Computed values

We ran SCAN on WVS2Se2 [P3m1, No. 156] (+2% (0001) biaxial strain, out-of-plane dimension fixed) and found that its electronic density of states near the Fermi level (within about 0.2 eV) is 0.128 states/eV per atom, its near-EF spin polarization is -25.85 % and its largest local spin magnetic moment μ_spin is 1.072 μ_B. When ordered Zr0.5Hf0.5Ge [Immm, No. 71] is calculated with GGA-PBEsol, the electronic density of states near the Fermi level (within about 0.2 eV) is 0.408 states/eV per atom and the average Fermi velocity is 4.929 10⁵ m/s. When BaPtSb [P-6m2] is calculated with GGA-PBE, the electronic density of states near the Fermi level (within about 0.2 eV) is 0.661 states/eV per atom. When Ti4CdSnC2 [P-6m2, No. 187] (lattice fixed to that of Zr4CdSnC2) is calculated with GGA-PBE, the electronic density of states near the Fermi level (within about 0.2 eV) is 0.701 states/eV per atom. We ran r²SCAN on MnP-type NiSi [Pnma] (+1% biaxial strain in the (001) plane) and found that its electronic density of states near the Fermi level (within about 0.2 eV) is 0.260 states/eV per atom. We ran GGA-PBEsol on TiGeSi [C2/c, No. 15] (biaxially strained by -0.8% in the (001) plane) and found that its electronic density of states near the Fermi level (within about 0.2 eV) is 0.361 states/eV per atom, its energy relative to the unstrained structure is 2.322 meV/atom and its avg. in-plane stress (+ = tension) is -2.603 GPa. We ran GGA-PBE on MnFeNi2 [C2/m, No. 12] (uniaxially strained by +1% along [100]) (remark: not the ground state) and found that its electronic density of states near the Fermi level (within about 0.2 eV) is 1.498 states/eV per atom, its average Fermi velocity is 2.210 10⁵ m/s, its near-EF spin polarization is 5.25 %, its largest local spin magnetic moment μ_spin is 2.145 μ_B, its energy relative to the unstrained structure is 0.901 meV/atom and its applied uniaxial stress (σ > 0 for tension) is 2.890 GPa. We ran BLYP on CaY2CrO6 [R-3, No. 148] and found that its electronic density of states near the Fermi level (within about 0.2 eV) is 0.562 states/eV per atom, its near-EF spin polarization is 100 % and its largest local spin magnetic moment μ_spin is 1.883 μ_B. When Hf2NbN3 [P-3m1] is calculated with GGA-PBE, the electronic density of states near the Fermi level (within about 0.2 eV) is 0.317 states/eV per atom. We ran WC on MnB2 [P6/mmm, No. 191] (remark: not the ground state) and found that its electronic density of states near the Fermi level (within about 0.2 eV) is 0.308 states/eV per atom, its average Fermi velocity is 5.046 10⁵ m/s, its near-EF spin polarization is -1.30 % and its largest local spin magnetic moment μ_spin is 1.728 μ_B. Measurements on MnB2 (P6/mmm) find an ordered moment of 2.6 μB (for Mn, 77 K). When Na4AgAlSn2 [C2/m, No. 12] is calculated with LDA (remark: doubtful), the electronic density of states near the Fermi level (within about 0.2 eV) is 0.152 states/eV per atom. When ordered PdGe0.5Si0.5 [Pmn21, No. 31] (biaxially strained by +0.75% in the (001) plane) is calculated with GGA-PBE, the electronic density of states near the Fermi level (within about 0.2 eV) is 0.255 states/eV per atom, the energy relative to the unstrained structure is 0.978 meV/atom and the avg. in-plane stress (+ = tension) is 1.282 GPa. We ran optB88-vdW on bcc Au and found that its electronic density of states near the Fermi level (within about 0.2 eV) is 0.292 states/eV per atom, its average Fermi velocity is 13.79 10⁵ m/s, its stiffness matrix element C11 is 133.6 GPa, its stiffness matrix element C12 is 142.3 GPa and its stiffness matrix element C44 is 51.83 GPa. We ran GGA-PBEsol on InCo [Pm-3m, No. 221] and found that its electronic density of states near the Fermi level (within about 0.2 eV) is 0.673 states/eV per atom, its average Fermi velocity is 3.694 10⁵ m/s, its near-EF spin polarization is 31.73 %, its VRH shear modulus G is 55.14 GPa, its aggregate Young's modulus Y (VRH) is 147.4 GPa and its stiffness matrix element C11 is 183.9 GPa. When MgBi2 [P6/mmm, No. 191] is calculated with GGA-PBE (remark: doubtful), the electronic density of states near the Fermi level (within about 0.2 eV) is 0.621 states/eV per atom and the average Fermi velocity is 8.493 10⁵ m/s. When rock salt TiC (external pressure of 3 GPa) is calculated with revTPSS, the electronic density of states near the Fermi level (within about 0.2 eV) is 0.146 states/eV per atom. When rock-salt ScN [Fm-3m] (-3.6% uniaxial strain along [110]) is calculated with GGA-PBE, the electronic density of states near the Fermi level (within about 0.2 eV) is 0.029 states/eV per atom. When InNaO [P4/mmm, No. 123] (+2.4% (001) biaxial strain, out-of-plane dimension fixed) is calculated with WC, the electronic density of states near the Fermi level (within about 0.2 eV) is 0.224 states/eV per atom and the average Fermi velocity is 5.333 10⁵ m/s. We ran r²SCAN on CsCl-type LaZn [Pm-3m, No. 221] and found that its electronic density of states near the Fermi level (within about 0.2 eV) is 1.011 states/eV per atom and its average Fermi velocity is 4.019 10⁵ m/s. We ran LDA on Ta3Co3GeSi2 [P-6, No. 174] and found that its electronic density of states near the Fermi level (within about 0.2 eV) is 0.772 states/eV per atom. When MnFeCo6 [P4/mmm, No. 123] is calculated with GGA-PBE, the electronic density of states near the Fermi level (within about 0.2 eV) is 1.408 states/eV per atom, the near-EF spin polarization is -24.25 % and the largest local spin magnetic moment μ_spin is 2.552 μ_B. We ran GGA-PBEsol on CoCuIn2 [P4/mmm, No. 123] (remark: not the ground state) and found that its electronic density of states near the Fermi level (within about 0.2 eV) is 0.399 states/eV per atom, its average Fermi velocity is 5.931 10⁵ m/s, its near-EF spin polarization is -15.85 %, its largest local spin magnetic moment μ_spin is 0.685 μ_B, its intraband plasma frequency ωp (isotropic average) is 5.480 eV and its in-plane Drude plasma frequency is 5.537 eV. When FeCoNi [I4mm] is calculated with GGA-PBE, the electronic density of states near the Fermi level (within about 0.2 eV) is 1.133 states/eV per atom, the average Fermi velocity is 2.563 10⁵ m/s, the near-EF spin polarization is -70.48 % and the largest local spin magnetic moment μ_spin is 2.614 μ_B. When MnFe [P4/mmm] is calculated with GGA-PBEsol (remark: doubtful), the electronic density of states near the Fermi level (within about 0.2 eV) is 1.480 states/eV per atom and the average Fermi velocity is 3.243 10⁵ m/s. We ran GGA-PBE on HfMoN2 [P-6m2, No. 187] (biaxially strained by +1% in the (0001) plane) and found that its electronic density of states near the Fermi level (within about 0.2 eV) is 0.648 states/eV per atom, its energy relative to the unstrained structure is 3.068 meV/atom and its avg. in-plane stress (+ = tension) is 4.744 GPa. We ran PBE+D3(BJ) on NbPtSe2Te2 [Pm, No. 6] and found that its electronic density of states near the Fermi level (within about 0.2 eV) is 0.569 states/eV per atom. When RhCuAl2 [P4/mmm, No. 123] (biaxially strained by -2% in the (001) plane) is calculated with GGA-PBEsol, the electronic density of states near the Fermi level (within about 0.2 eV) is 0.284 states/eV per atom, the average Fermi velocity is 7.421 10⁵ m/s, the energy relative to the unstrained structure is 6.022 meV/atom and the avg. in-plane stress (+ = tension) is -3.783 GPa. When PbZnSe2 [R-3m, No. 166] (biaxially strained by -1.2% in the (0001) plane) is calculated with revPBE+D3(BJ) (remark: doubtful), the electronic density of states near the Fermi level (within about 0.2 eV) is 0.053 states/eV per atom. We ran AM05 on PdNi3Al4 [P4/mmm, No. 123] and found that its electronic density of states near the Fermi level (within about 0.2 eV) is 0.388 states/eV per atom. When double perovskite Ba2FeMoO6 [Fm-3m] (+0.75% uniaxial strain along [111]) is calculated with LDA+U, the electronic density of states near the Fermi level (within about 0.2 eV) is 0.176 states/eV per atom, the near-EF spin polarization is -98.61 % and the largest local spin magnetic moment μ_spin is 3.963 μ_B. Measurements on Ba2FeMoO6 (Fm-3m) find an ordered moment of 4.1 μB (for Fe, give or take 0.1, at 10 K, by neutron diffraction, on a powder). When GeSi2C2Sn [Imm2, No. 44] is calculated with GGA-PBE, the electronic density of states near the Fermi level (within about 0.2 eV) is 0.278 states/eV per atom. When InNbS4 [P-6m2, No. 187] (uniaxially strained by +3% along [11-20]) is calculated with optB86b-vdW, the electronic density of states near the Fermi level (within about 0.2 eV) is 1.022 states/eV per atom.